First-principles data

Compound & experiment & Functional & net spin moment [μB/atom] \\
\hline
pyrochlore Y$_2$Mn$_2$O$_7$ & saturation moment per atom 0.4818 μB (powder, 5 K, magnetization versus field) & r2SCAN & 0.5 \\